Computed values

formula & symmetry & case & theory & remark & result & expt. \\
\hline
ZrSnO4 & Cmmm & -1% biaxial strain in the (010) plane & DFT-PBEsol & - & strain energy 4.690 meV per atom & - \\
YSc$_{2}$In$_{2}$N$_{5}$ & Cm, No. 8 & - & DFT-PBE & - & hole effective mass m$_{h}$* harmonically averaged over directions 0.512 m_e & - \\
KCdCl$_{3}$ & Pm$\bar{3}$m, No. 221 & - & PET-OMAD-S (machine-learned potential) & - & lowest optical phonon frequency at Γ (imaginary shown as negative) -29.26 cm^-1 & - \\
Fe$_{3}$Pt$_{2}$Co$_{3}$ & P$\bar{4}$m2, No. 115 & ε$_{biax}$ = +1% in the (001) plane & LAK & - & density of states within about 0.2 eV of the Fermi energy 0.639 states/eV per atom; electron spin polarization in an energy window around E$_{F}$ -68.02 %; largest single-site spin moment (m$_{max}$) 3.208 μB & - \\
cubic AlLaO3 & Pm-3m & +1% uniaxial strain along [110] & DFT (r2SCAN) & - & V/N 10.9 A^3/atom & unstrained AlLaO3 (Pm-3m): volume 11.08 Å³/atom (diffraction) \\
LiZnPS$_{4}$ & I$\bar{4}$, No. 82 & - & PET-MAD-S 1.6 (machine-learned potential) & - & V/N 21.4 A^3/atom & volume 20.96 Å³/atom (diffraction) \\
ordered Cd$_{0.5}$Zn$_{0.5}$Se & R3m, No. 160 & ε$_{biax}$ = +1% in the (0001) plane & PET-OMAD-S+D3(BJ) (machine-learned potential) & - & strain energy 1.527 meV per atom; avg. in-plane stress (+ = tension) 0.994 GPa & - \\
Co2PF & R3m & - & rev-vdW-DF2 & - & V/N 12.0 A^3/atom & - \\
NiBi$_{2}$PbO$_{6}$ & R3, No. 146 & - & DFT-PBEsol & - & heat of formation -1.00 eV atom⁻¹ & - \\
L10 MnGa & P4/mmm & +1.5% biaxial strain in the (001) plane, other dimensions held & DFT (LDA) & - & net magnetization 1.29 μ_B/atom & - \\
MoNi2Al & Fm-3m & - & DFT (r2SCAN) & - & heat of formation -0.18 eV atom⁻¹ & - \\
YSc$_{2}$Ga$_{2}$N$_{5}$ & R$\bar{3}$m, No. 166 & - & DFT-PBE & - & computed energy band gap 0.96 eV & - \\
KPbBr$_{3}$ & Pm$\bar{3}$m, No. 221 & pressure: 2 GPa & HSEsol & - & computed E$_{g}$^dir 1.807 eV & - \\
Zr2Ge2SeS & No. 99 & - & PET-OMAD-S (machine-learned potential) & without LO-TO splitting & highest optical phonon frequency at Γ 264 cm^-1 & - \\
Al$_{3}$PAsSb & P3m1, No. 156 & pressure: 2 GPa & HSE06@PBE & - & computed E$_{g}$^dir 1.328 eV & - \\
RbF & Pm$\bar{3}$m, No. 221 & - & RPBE & - & V/N 22.6 A^3/atom & RbF (Fm-3m): volume 22.43 Å³/atom (diffraction) \\
ZnTe & P63mc & +0.5% uniaxial strain along [0001] & DFT (LDA) & - & V/N 28.0 A^3/atom & unstrained ZnTe (F-43m): volume 28.22 Å³/atom (diffraction) \\
Au$_{2}$HgSiTe$_{4}$ & I$\bar{4}$2m, No. 121 & - & DFT-PBEsol & - & heat of formation -0.02 eV atom⁻¹ & - \\
A15 Mo3Pt & Pm-3n & - & EAM (force field) & - & V/N 16.0 A^3/atom & volume 15.50 Å³/atom (diffraction) \\
KFe2As2 & I4/mmm & - & DFT-PBE & - & lattice parameter a 3.726 Å; lattice parameter c 14.29 Å; ρ 5.033 g/cm3; mean nearest-neighbour distance 2.557 Å; distance from potassium to the closest atom in its first coordination shell 3.397 Å; longest center-to-vertex distance in the K coordination polyhedron 4.029 Å & a = 3.842 Å \\
Nb$_{3}$MoS$_{5}$Se$_{3}$ & Cm, No. 8 & - & PBE+D3(BJ) & - & ρ 5.543 g/cm3; mean nearest-neighbour distance 2.470 Å; lattice parameter a 24.89 Å; lattice constant b 3.313 Å; lattice parameter c 5.741 Å; angle between the a and c axes of the conventional cell 102.3 deg & - \\
ordered Rb$_{0.5}$K$_{0.5}$Cl & P4/mmm, No. 123 & - & hybrid DFT (HSE06) & - & computed energy band gap 6.20 eV & - \\
W3Mo2N5 & Amm2 & +1.6% biaxial strain in the (100) plane, other dimensions held & DFT-PBEsol & doubtful & strain energy 12.44 meV per atom & - \\
BaPbSn$_{2}$O$_{6}$ & Pmm2, No. 25 & - & DFT-PBEsol & doubtful & hole effective mass m$_{h}$* harmonically averaged over directions 1.224 m_e & - \\